Calculated properties

According to DFT-r2SCAN, TlAsSe2 (space group P1, no. 1) has a formation energy of -0.27 eV/atom. According to HSE06+D3, Li2PbO3 (space group C2/c, no. 15) has a formation energy of -1.53 eV/atom. At the DFT-r2SCAN level, BaCo2GeSi (space group I4mm, no. 107) shows a density of 6.18 g/cm³, an energy above competing phases of 115 meV/atom, a cohesive energy of 4.37 eV/atom and a states at Fermi level of 0.29 per eV per atom. At the DFT-r2SCAN level, Cs3(HF2)2I (space group Amm2, no. 38) shows a density of 4.12 g/cm³, an energy above competing phases of 21 meV/atom and a cohesive energy of 3.41 eV/atom. At the r2SCAN+rVV10 level, Be(OH)2 (space group Cmc2_1, no. 36) shows a magnetic moment of 0.00 μB/atom. According to HSE06, with the vacuum from r2SCAN+rVV10, ThOSe(001) (space group P4/nmm, no. 129) has an ionisation energy by HSE06 of 6.45 eV and an electron affinity by HSE06 at the most stable face of 4.87 eV. According to G0W0@r2SCAN, LiAlSiO4 (space group I2_12_12_1, no. 24) has a least direct gap by G0W0 from r2SCAN of 8.56 eV and an excess of the least direct gap over the band gap by G0W0 from r2SCAN of 0.00 eV. According to DFT-r2SCAN, B2 LaAg has a volume of 27.8 Å³/atom. In experiments on it, the volume is 26.58 Å³/atom (diffraction). According to LDA (rigid bands), the CH3–Si2–Br sheet stretched by 2% and charged with 2×10¹³ electrons/cm² has a Stark shift of the gap of -38 meV, a gate voltage of 2.96 V and a capacitance-equivalent thickness of 1.63 nm. At the DFT-HSE06 level, Li2GeF6 (space group P-31m) shows a calculated band gap of 9.00 eV. According to DFT-PBE, SrPtCd (space group Pnma, no. 62) has a volume of 24.9 Å³/atom. Experimentally, it has a volume of 24.41 Å³/atom (298 K, diffraction). According to r2SCAN+rVV10, Cs3SrSnCl7(101) (space group I4mm, no. 107) has a surface energy of 0.20 J/m2. At the r2SCAN+rVV10 level, Ga2SnS5 (space group Imm2) shows a magnetic moment of 0.00 μB/atom. According to DFT-r2SCAN, a Va_O^{×} center in Al3BAs4O16 (space group I-4, no. 82) has a change of the net moment by a vacancy of 0.00 μB. At the DFT-PBEsol level, NbO(PO4) (space group P4/nmm, no. 129) shows a volume of 12.1 Å³/atom. When NbO(PO4) (P4/n) is measured, the volume is 11.97 Å³/atom (diffraction). At the DFT-r2SCAN level, CaBe2Ge2-type YIr2Si2 shows a density of 10.61 g/cm³, a cohesive energy of 6.68 eV/atom and a states at Fermi level of 0.421 per eV per atom.